First-principles data

1. α-Li3N: MACE-MPA-0 (a learned potential that was trained on PBE), at its own relaxed structure and not DFT's volume 10.9 Å³/atom [lab value: volume 11.36 Å³/atom (diffraction)]
2. L12 Pd3Sn in Pm-3m: LAK volume 17.3 Å³/atom [lab value: volume 15.61 Å³/atom (diffraction)]
3. MnB4 in P21/c: PBE+D3 volume 7.1 Å³/atom [lab value: MnB4 (C2/m): volume 7.33 Å³/atom (diffraction)]
4. rutile MgF2 in P42/mnm: OFR2 volume 10.8 Å³/atom [lab value: volume 10.73 Å³/atom (diffraction)]
5. geikielite (MgTiO3): SCAN volume 10.1 Å³/atom [lab value: volume 10.25 Å³/atom (diffraction)]
6. RhGe in Pnma: revTPSS volume 14.7 Å³/atom [lab value: volume 15.01 Å³/atom (diffraction)]
7. Cu2CdSiS4 in Pmn21: PBE+D3 volume 18.8 Å³/atom [lab value: volume 19.24 Å³/atom (diffraction)]
8. Li2MoO3(TeO3) in P21/c: PBE+D3 volume 12.1 Å³/atom [lab value: volume 12.17 Å³/atom (293 K, diffraction)]